| Compound | Space group | System | measured | Functional | Remark | Result |
|---|---|---|---|---|---|---|
| GaAlP2 | Cm | - | - | PET-MAD-S 1.6 (machine-learned potential) | - | formation enthalpy -0.6 eV per atom |
| CdSnO2 | P4mm | at 1 GPa | - | r²SCAN+D3(BJ) | - | unit cell dimension a 3.872 angstrom; c lattice constant 4.333 angstrom; mass density 6.725 g/cc; mean nearest-neighbor separation 2.180 angstrom; shortest Sn nearest-neighbour distance 2.162 angstrom; longest center-to-vertex distance in the Sn coordination polyhedron 2.162 angstrom |
| ordered CdS0.5Se0.5 | P3m1, #156 | P3m1 site ordering, fraction of unlike pairs = 25% | - | DFT (PBEsol) | - | unit cell dimension a 4.217 angstrom; c lattice constant 13.76 angstrom; mass density 5.264 g/cc; mean nearest-neighbor separation 2.564 angstrom |
| MgSiSb2 | Pna2_1, #33 | - | - | revPBE | doubtful: it includes the strain energy of another functional's geometry | formation enthalpy -0.1 eV per atom |
| hafnium disulfide | - | free-standing 2D crystal, +3% in-plane biaxial strain | - | DFT (PBE) | - | electron affinity (EA) 5.0 eV |
| barium sulfide | Pm-3m, #221 | - | BaS (cubic, Fm-3m): density 4.3 g/cm³ (293 K) | DFT (PBE) | - | mass density 4.905 g/cc; mean nearest-neighbor separation 3.340 angstrom; unit cell dimension a 3.856 angstrom; shortest interatomic distance involving Ba 3.340 angstrom |
| WNbCSi | Pmm2, #25 | - | - | DFT (PBEsol) | - | density of states within about 0.2 eV of the Fermi energy 0.438 states/eV per atom; average v_F 4.045 10⁵ m/s |
| PbAgLi2 | F-43m, #216 | - | volume 18.61 Å³/atom (diffraction) | DFT (PBE) | - | cell volume per atom 19 Å³ per atom |
| ordered FeGe0.5Si0.5 | P2_1, #4 | - | - | DFT (PBE) | - | density of states within about 0.2 eV of the Fermi energy 0.853 states/eV per atom; degree of spin polarisation around E_F -63.90 %; largest single-site spin moment (m_max) 1.097 μB |
| liberite (lithium beryllium silicate) | - | - | - | DFT (PBEsol) | - | formation enthalpy -2.7 eV per atom |
| Zr2Sc3N3O4 | Immm, #71 | - | - | DFT (PBEsol) | - | mass density 4.504 g/cc; mean nearest-neighbor separation 2.039 angstrom; unit cell dimension a 3.791 angstrom; unit cell dimension b 4.231 angstrom; c lattice constant 19.46 angstrom; average distance from the Zr site to its 6 nearest neighbors 2.085 angstrom |
| ordered Ge0.625Si0.375 | P3m1, #156 | +1.6% [1-100] uniaxial strain, lateral dimensions fixed | - | DFT (PBEsol) | - | strain-induced change in total energy 2.665 meV per atom; uniaxial normal stress (compression negative) 2.451 GPa |
| VNbSiN | R3m | at 1.5 GPa | - | WC | - | density of states within about 0.2 eV of the Fermi energy 0.947 states/eV per atom; average v_F 2.981 10⁵ m/s |
| CoNi3Si4 | Pm | - | - | DFT-LDA | doubtful: it includes the strain energy of another functional's geometry | formation enthalpy -0.6 eV per atom |
| Li3N | P6/mmm | - | volume 11.36 Å³/atom (diffraction) | r²SCAN+rVV10 | - | cell volume per atom 11 Å³ per atom |
| ordered Hg0.5Zn0.5Te | R3m, #160 | (0001) biaxial strain, ε = -1.2% | - | DFT (PBE) | - | strain-induced change in total energy 1.969 meV per atom; mean in-plane stress σ_∥ (positive = tensile) -0.868 GPa |
| MoWS2Se2 | - | free-standing 2D crystal, +1.5% in-plane biaxial strain | - | DFT (PBEsol) | doubtful | directionally averaged hole effective mass (harmonic mean) 0.483 m_e |
| ScBiSeTe2 | - | free-standing 2D crystal | - | DFT (PBEsol) | - | unit cell dimension a 4.083 angstrom; unit cell dimension b 7.189 angstrom; mean nearest-neighbor separation 2.868 angstrom; thickness between the outermost atoms 7.045 angstrom; shortest Te nearest-neighbour distance 2.868 angstrom; longest center-to-vertex distance in the Te coordination polyhedron 2.955 angstrom |
| GaBaBO3F2 | P-62c, #190 | lattice fixed to that of BaAlBO3F2 | - | DFT (PBEsol) | - | elastic stiffness coefficient c33 108.0 GPa; elastic stiffness coefficient c44 43.30 GPa |
| rocksalt lanthanum monosulfide | Fm-3m, #225 | - | Debye temperature 276 K (calorimetric, low-temperature specific heat) | DFT (PBEsol) | - | elastic stiffness coefficient c44 19.68 GPa; Poisson's ratio from the Hill-averaged bulk and shear moduli 0.309; longitudinal wave velocity of the polycrystalline aggregate 5.025 km s⁻¹; transverse sound velocity v_t of the polycrystalline aggregate 2.642 km s⁻¹; Θ_D (elastic) 301.5 K |
| Zr2PtHfTe8 | - | free-standing 2D crystal | - | AM05 | - | density of states within about 0.2 eV of the Fermi energy 0.360 states/eV per atom |
| C15 LaPt2 | Fd-3m | - | volume 19.58 Å³/atom (diffraction) | r2SCAN meta-GGA | - | cell volume per atom 20 Å³ per atom |
| CdCsClI2 | Pmmm, #47 | - | - | PET-OMat-S (machine-learned potential) | - | bulk elastic modulus 18 GPa |
| 3R-cuprous aluminate | - | - | - | DFT-LDA | - | formation enthalpy -2.4 eV per atom |
| HfSnO4 | P-42_1m, #113 | - | - | HSE06@PBE | - | computed band gap E_g 4.1 eV |
| half-Heusler CoZrAs | - | - | - | DFT (PBE) | - | cell volume per atom 17 Å³ per atom |
| InScYN3 | I4mm, #107 | (100) biaxial strain, ε = +1% | - | HSE03 | - | computed band gap E_g 1.5 eV |
| GaInO3 | R3c, #161 | (11-20) biaxial strain, ε = -1.5% | - | GLLB-SC | - | effective mass of electrons 0.23 m_e |
| 1T-PtS2 | P-3m1 | -3.6% biaxial strain in the (0001) plane | - | GW (G0W0 from LDA) | - | computed minimum direct band gap 1.447 eV |
| InGaAsSb | R3m, #160 | +4.5% [0001] uniaxial strain, lateral dimensions fixed | - | DFT-LDA | - | mean nearest-neighbor separation 2.571 angstrom; shortest In nearest-neighbour distance 2.648 angstrom; longest center-to-vertex distance in the In coordination polyhedron 2.889 angstrom |
| ordered InSe0.75S0.25 | P3m1, #156 | - | - | DFT-LDA | - | wavenumber of the lowest-lying optical phonon at the Brillouin zone centre (negative if imaginary) 19.68 cm^-1 |
| AuPtCs2H6 | Fm-3m, #225 | - | - | SevenNet-l3i5 (machine-learned potential) | - | cell volume per atom 20 Å³ per atom |